First-principles data

Formula  Symmetry  Case  Method  Remark  Result  experiment
Rb2MgZn2Se4  C2/m  Ca substituting for Mg, 1 in 4  B3LYP  -  calculated largest gap near E_F 2.998 eV; calculated electronic gap between occupied and empty levels 2.998 eV  -
SbSeCl  -  sheet  mBEEF  -  calculated largest gap near E_F 1.431 eV; calculated electronic gap between occupied and empty levels 1.431 eV  -
zirconium trisulfide  P2₁/m  substitutional Cd impurity at the Zr site, 1 out of 8  DD-r2SCANH  -  calculated largest gap near E_F 1.331 eV  undoped ZrS3 (monoclinic, P21/m): optical gap = 2.17 eV (single crystal, optical transmission)
RbTlClBr  P4/mmm  neutral native Br interstitial, periodic cell with 32 atoms  AM05  -  calculated largest gap near E_F 2.441 eV; calculated electronic gap between occupied and empty levels 0.000 eV  -
tetragonal yttrium niobate  -  substitutional In impurity at the Y site, 1 out of 8  HSE06  -  calculated largest gap near E_F 5.039 eV; calculated electronic gap between occupied and empty levels 5.039 eV  undoped YNbO4 (monoclinic fergusonite, C2/c): band gap = 4.55 eV (powder, UV-vis diffuse reflectance)
Al₄TiGeO₁₀  Amm2  substitutional N impurity at the O site (next to 2 Al and 1 Ti), 1 out of 30  HSE06  -  calculated largest gap near E_F 2.459 eV; calculated electronic gap between occupied and empty levels 2.459 eV; total spin magnetic moment of the cell 1 Bohr magnetons; largest local magnetic moment (spin contribution) 0.622 Bohr magnetons  -
InGa4AlSb6  Pm  neutral Ga vacancy (site 2 of 4), 24-atom cell  HSE06  -  calculated largest gap near E_F 0.642 eV; calculated electronic gap between occupied and empty levels 0.000 eV  -
ScAlN2  C2/m  Ge substituting for Al (site 3 of 3), 1 in 8  r²SCAN  -  calculated largest gap near E_F 1.277 eV; calculated electronic gap between occupied and empty levels 0.000 eV  -
Hf3Sn2S7Se3  P3m1  -  HSE06+D3(BJ)  -  calculated largest gap near E_F 1.136 eV; calculated electronic gap between occupied and empty levels 1.136 eV  -
ilmenite-type MgGeO3  R-3  Au substituting for Ge, 1 in 14  HSE06  doubtful  calculated largest gap near E_F 2.249 eV  undoped MgGeO3 (Pbca): optical gap = 5.68 eV (polycrystal, 295 K, diffuse reflectance)
CsKZnSn  P2₁/m  -  HSE06  -  calculated largest gap near E_F 0.548 eV; calculated electronic gap between occupied and empty levels 0.548 eV  -
InGaAs2  Pmm2  neutral Ga vacancy (site 1 of 2), 24-atom cell  HSE06  -  calculated largest gap near E_F 0.224 eV; calculated electronic gap between occupied and empty levels 0.000 eV  undoped Ga0.5In0.5As (alloy, F-43m): band gap = 0.81 eV
cadmium cyanamide  R3̄m  substitutional Ca impurity at the Cd site, 1 out of 13  PBEsol+D3  -  calculated largest gap near E_F 2.418 eV; calculated electronic gap between occupied and empty levels 2.418 eV  -
LiNbIrAl  F4̄3m  -  HSE06  -  calculated largest gap near E_F 0.642 eV; calculated electronic gap between occupied and empty levels 0.642 eV  -
RbLiCdS₂  I4̄m2  -  r²SCAN  -  calculated largest gap near E_F 2.526 eV; calculated electronic gap between occupied and empty levels 2.526 eV  -
TiMnO4  I-4m2  -  HSE06  -  calculated largest gap near E_F 1.535 eV; calculated electronic gap between occupied and empty levels 1.535 eV; largest local magnetic moment (spin contribution) 2.956 Bohr magnetons  -
IrGaS  Pmn2₁  -  MGGAC  -  calculated largest gap near E_F 0.881 eV; calculated electronic gap between occupied and empty levels 0.881 eV  -
Na₂MgAlF₇ weberite  -  neutral F vacancy (next to 1 Al and 1 Mg), periodic cell with 44 atoms  PBE0-1/3  -  calculated largest gap near E_F 6.574 eV; calculated electronic gap between occupied and empty levels 3.331 eV; total spin magnetic moment of the cell 1 Bohr magnetons; largest local magnetic moment (spin contribution) 0.060 Bohr magnetons  -
chalcopyrite cadmium tin phosphide  -  -  HSE06  -  calculated largest gap near E_F 1.174 eV; calculated electronic gap between occupied and empty levels 1.174 eV  band gap = 1.17 eV (chalcopyrite, 298 K, direct)
beta-PbO2  P42/mnm  -  HSEsol  -  calculated largest gap near E_F 0.432 eV; calculated electronic gap between occupied and empty levels 0.432 eV  optical gap = 1.7 eV (β)
Rb₂NaCrF₆  Fm3̄m  -  r2SCAN0  -  calculated largest gap near E_F 7.573 eV; calculated electronic gap between occupied and empty levels 7.573 eV; largest local magnetic moment (spin contribution) 2.599 Bohr magnetons  -
calcium hexafluoroplumbate  Fm3̄m  -  HSE06  -  calculated largest gap near E_F 5.986 eV; calculated electronic gap between occupied and empty levels 5.986 eV  -
CsRb₂Au₃As₂  R3̄m  neutral Cs vacancy, periodic cell with 32 atoms  LDA  -  calculated largest gap near E_F 1.171 eV; calculated electronic gap between occupied and empty levels 0.000 eV  -
BaPbZr₂O₆  Cm  neutral H in an interstitial position, periodic cell with 30 atoms  HSE06  -  calculated largest gap near E_F 3.178 eV; calculated electronic gap between occupied and empty levels 0.000 eV  -
CaCu₂O₂  I4₁/amd  substitutional Co impurity at the Cu site, 25% Co doping  HSE06  -  calculated largest gap near E_F 2.160 eV; calculated electronic gap between occupied and empty levels 2.160 eV; total spin magnetic moment of the cell 2 Bohr magnetons; largest local magnetic moment (spin contribution) 1.799 Bohr magnetons  -
ScInAl₂N₄  R3̄m  substitutional O impurity at the N site (site 1 of 5), 12.5% O doping  HSE06  -  calculated largest gap near E_F 0.311 eV; calculated electronic gap between occupied and empty levels 0.000 eV  -
ordered MgS₀.₈Se₀.₂  I4/mmm  substitutional Ca impurity at the Mg site (next to 2 S and 4 Se), 1 out of 25  r²SCAN  -  calculated largest gap near E_F 3.281 eV; calculated electronic gap between occupied and empty levels 3.281 eV  -
CsSc₂F₇  Cmmm  neutral native F interstitial, periodic cell with 30 atoms  HSE06  -  calculated largest gap near E_F 4.435 eV; calculated electronic gap between occupied and empty levels 3.667 eV; total spin magnetic moment of the cell 1 Bohr magnetons; largest local magnetic moment (spin contribution) 0.495 Bohr magnetons  -
antimony(III) selenide  -  substitutional S impurity at the Se site (site 1 of 2) in a sheet, 1 out of 18  HSE06  -  calculated largest gap near E_F 1.718 eV; calculated electronic gap between occupied and empty levels 1.718 eV  -
BiSb₅Te₉  P3m1  neutral antisite Bi on the Sb sublattice (site 1 of 5), periodic cell with 45 atoms  HSE06+D3(BJ)  -  calculated largest gap near E_F 0.520 eV; calculated electronic gap between occupied and empty levels 0.520 eV  -
Al6As5Sb  C222  -  LDA  -  calculated largest gap near E_F 1.218 eV; calculated electronic gap between occupied and empty levels 1.218 eV  -
Pb₈S₃SeTe₄  R3̄m  substitutional Ga impurity at the Pb site (next to 2 S, 1 Se and 3 Te), 1 out of 16  HSE06  -  calculated largest gap near E_F 0.617 eV; calculated electronic gap between occupied and empty levels 0.000 eV  -